r2SCAN run on Ta in P4_2/mnm finished: lattice constant a = 10.209 Å, lattice constant c = 5.304 Å; vs expt.: a = 10.194, c = 5.313 Å (tetragonal beta-uranium type, X-ray diffraction)
r2SCAN run on NaCl-type GaN with zinc substituting for 2.08% of the cations and oxygen for 2.08% of the anions, no applied stress, one SQS realization with cell contents Ga47ZnN47O (remark: not checked against measurements) finished: lattice constant a = 4.221 Å
r2SCAN run on Os2B3 in P6_3/mmc finished: lattice constant a = 2.929 Å, lattice constant c = 12.868 Å; vs expt.: a = 2.91, c = 12.91 Å (hexagonal)
r2SCAN+rVV10 run on rutile-type TiO2, (110) film clamped to the lattice of IrO2, space group Cmm2, the ideal rutile cell's axes a ≤ b (remark: not checked against measurements) finished: lattice constant a = 4.492 Å, lattice constant b = 4.492 Å, lattice constant c = 3.161 Å, volume per formula unit = 31.89 Å³, largest deviation of a cell angle from 90° = 0.5 degrees
r2SCAN+rVV10 run on (Ga, Nb) co-doped SrTiO3 perovskite (1 Ga and 1 Nb on Ti sites per 8 f.u.), lowest-energy config. found, stress = 0, SG P1, pseudocubic a ≤ b ≤ c (remark: not checked against measurements) finished: lattice constant a = 3.901 Å, lattice constant b = 3.901 Å, lattice constant c = 3.922 Å, volume per formula unit = 59.67 Å³, mean bond angle at the anions that join octahedra = 172.4 degrees
LDA run on B-doped rocksalt Al0.75Sc0.25N with 8.33% of the cation sites substituted, no applied stress, one SQS realization with cell contents Al32Sc12B4N48 (remark: not checked against measurements) finished: lattice constant a = 4.145 Å
r2SCAN+rVV10 run on rutile-type TiO2, (110) film strained 25% of the way to the lattice of SnO2, space group Imma, the ideal rutile cell's axes a ≤ b (remark: not checked against measurements; its symmetry isn't settled) finished: lattice constant a = 4.584 Å, lattice constant b = 4.584 Å, lattice constant c = 3.013 Å, volume per formula unit = 31.65 Å³, largest deviation of a cell angle from 90° = 1.0 degrees
r2SCAN+rVV10 run on zinc blende AlN doped with 16.7% In on the cation sites, no applied stress, one SQS realization with cell contents Al40In8N48 (remark: not checked against measurements) finished: lattice constant a = 4.464 Å
LDA run on Gd- and Ta-codoped o-HfO2 (Pca2₁), Gd at 3.12% and Ta at 3.12% of the cation sublattice, no applied stress, one SQS realization with cell contents Hf30GdTaO64 (remark: not checked against measurements) finished: lattice constant a = 5.189 Å, lattice constant b = 4.986 Å, lattice constant c = 5.006 Å
r2SCAN run on Zr5ZnSb3 in P63/mcm finished: lattice constant a = 8.636 Å, lattice constant c = 5.849 Å; vs expt.: a = 8.555, c = 5.82 Å (Hf5Sn3Cu type)
LDA run on perovskite polymorph of BaZrO3, (001) film at +2% biaxial strain, space group Fmmm, pseudocubic axes a ≤ b (remark: not checked against measurements; its symmetry isn't settled) finished: lattice constant a = 4.229 Å, lattice constant b = 4.229 Å, lattice constant c = 4.097 Å, volume per formula unit = 73.26 Å³, mean bond angle at the anions that join octahedra = 171.8 degrees
r2SCAN+rVV10 run on perovskite polymorph of SrTiO3, (111) film clamped to the lattice of SrRuO3, space group Cc, pseudocubic axes a ≤ b ≤ c (remark: not checked against measurements) finished: lattice constant a = 3.903 Å, lattice constant b = 3.903 Å, lattice constant c = 3.903 Å, volume per formula unit = 59.44 Å³, mean bond angle at the anions that join octahedra = 172.7 degrees, largest deviation of a cell angle from 90° = 0.2 degrees
r2SCAN run on polar o-phase (Pca21) Hf0.25Zr0.75O2 containing uncompensated O vacancies at a site concentration of 3.12%, no applied stress, one SQS realization with cell contents Zr24Hf8O62 (remark: not checked against measurements) finished: lattice constant a = 5.273 Å, lattice constant b = 5.063 Å, lattice constant c = 5.070 Å
PBEsol run on rock salt ZnO with uncompensated vacancies on 4.17% of the O sites, unstrained Zn48O46 supercell (remark: not checked against measurements) finished: lattice constant a = 4.259 Å
LDA run on wurtzite AlN co-doped with Be (25% of cation sites) and Ge (25% of cation sites), no applied stress, one SQS realization with cell contents Al24Be12Ge12N48 (remark: not checked against measurements) finished: lattice constant a = 3.024 Å, lattice constant c = 4.886 Å
r2SCAN run on Ca- and Nb-codoped o-ZrO2 (Pca2₁), Ca at 3.12% and Nb at 6.25% of the cation sublattice, no applied stress, one SQS realization with cell contents Zr29Nb2CaO64 (remark: not checked against measurements) finished: lattice constant a = 5.288 Å, lattice constant b = 5.068 Å, lattice constant c = 5.098 Å
PBEsol run on wurtzite Al0.67Sc0.33N with substitutional Be on 12.5% of cations, charge-compensated by N vacancies on 4.17% of the N sublattice, no applied stress, one SQS realization with cell contents Al26Sc16Be6N46 (remark: not checked against measurements) finished: lattice constant a = 3.280 Å, lattice constant c = 4.817 Å
r2SCAN+rVV10 run on orthorhombic Pca2_1 HfO2 with Al and Ti on 6.25% and 3.12% of the cation sites and compensating V_O on 1.56% of the O sites, no applied stress, one SQS realization with cell contents Hf29Al2TiO63 (remark: not checked against measurements) finished: lattice constant a = 5.226 Å, lattice constant b = 4.986 Å, lattice constant c = 5.029 Å
r2SCAN+rVV10 run on wurtzite AlN with Gd on 16.7% of the cation sites, (0001) film at -1% biaxial strain, one quasi-random Al40Gd8N48 cell (remark: not checked against measurements) finished: lattice constant a = 3.195 Å, lattice constant c = 5.144 Å
r2SCAN+rVV10 run on In-doped layered hexagonal Al0.67Sc0.33N (2.08% of cation sites, layers held flat), no applied stress, one SQS realization with cell contents Al31Sc16InN48 (remark: not checked against measurements) finished: lattice constant a = 3.439 Å, lattice constant c = 4.293 Å
r2SCAN run on rock salt Al0.75Sc0.25N with compensating vacancies on 4.17% of the cation sites and compensating vacancies on 4.17% of the N sites, stress-free, one quasi-random Al34Sc12N46 cell finished: lattice constant a = 4.191 Å
PBEsol run on wurtzite Al0.67Sc0.33N with Ga on 8.33% of the cation sites, (0001) film at -1% biaxial strain, one quasi-random Al28Sc16Ga4N48 cell (remark: not checked against measurements) finished: lattice constant a = 3.238 Å, lattice constant c = 5.072 Å
r2SCAN run on orthorhombic TiNiSi, b is the shortest and c the longest lattice vector finished: lattice constant a = 6.127 Å, lattice constant b = 3.642 Å, lattice constant c = 6.966 Å; vs expt.: a = 6.139 Å (powder, Guinier X-ray diffraction, on the paper's own axes)
LDA run on (Nd, F) co-doped rutile TiO2 with 1 Nd replacing Ti and 1 F replacing O in 8 formula units, most stable configuration found, cell and ions fully relaxed, P1 symmetry, ideal rutile axes (a ≤ b) (remark: not checked against measurements; the rutile cell is partly reconstructed) finished: lattice constant a = 4.840 Å, lattice constant b = 4.873 Å, lattice constant c = 2.950 Å, volume per formula unit = 34.42 Å³, largest deviation of a cell angle from 90° = 8.4 degrees
r2SCAN+rVV10 run on rock salt GaN with Mg on 4.17% of the cation sites and Ti on 4.17% of the cation sites, stress-free, one quasi-random Ga44Mg2Ti2N48 cell (remark: not checked against measurements) finished: lattice constant a = 4.217 Å
r2SCAN+rVV10 run on Lu-substituted wurtzite Al0.75Sc0.25N (12.5% cation-site substitution), no applied stress, one SQS realization with cell contents Al30Sc12Lu6N48 (remark: not checked against measurements) finished: lattice constant a = 3.308 Å, lattice constant c = 5.005 Å
r2SCAN+rVV10 run on layered hexagonal (held flat) AlN with In on 8.33% of the cation sites, clamped to the wurtzite phase's (0001) plane at -3% biaxial strain, one quasi-random Al44In4N48 cell (remark: not checked against measurements) finished: lattice constant a = 3.044 Å, lattice constant c = 4.984 Å
r2SCAN+rVV10 run on rutile TiO2 with 1 Al for Ti and 1 interstitial H in 8 formula units, lowest arrangement found, (110) film clamped to the lattice of SnO2, space group P1, the ideal rutile cell's axes a ≤ b (remark: not checked against measurements) finished: lattice constant a = 4.548 Å, lattice constant b = 4.608 Å, lattice constant c = 3.201 Å, volume per formula unit = 33.48 Å³, largest deviation of a cell angle from 90° = 3.5 degrees
HSE06 run on polar orthorhombic (Pca21) ZrO2 with Si on 6.25% of the cation sites, stress-free, one quasi-random Zr30Si2O64 cell (remark: not checked against measurements; the polar phase is strongly distorted) finished: lattice constant a = 5.318 Å, lattice constant b = 5.044 Å, lattice constant c = 5.061 Å
LDA run on orthorhombic Pca2_1 Hf0.5Zr0.5O2 with Al and Si on 12.5% and 6.25% of the cation sites and compensating V_O on 3.12% of the O sites, no applied stress, one SQS realization with cell contents Hf13Zr13Al4Si2O62 (remark: not checked against measurements; the polar phase is strongly distorted) finished: lattice constant a = 5.153 Å, lattice constant b = 4.935 Å, lattice constant c = 4.972 Å
PBEsol run on wurtzite AlN doped with 16.7% B on the cation sites, with the dopants aligned in continuous columns along the c axis, unstrained Al40B8N48 supercell (remark: not checked against measurements) finished: lattice constant a = 3.029 Å, lattice constant c = 4.823 Å
LDA run on In-doped rocksalt AlN with 50% of the cation sites substituted, no applied stress, one SQS realization with cell contents Al24In24N48 (remark: not checked against measurements) finished: lattice constant a = 4.365 Å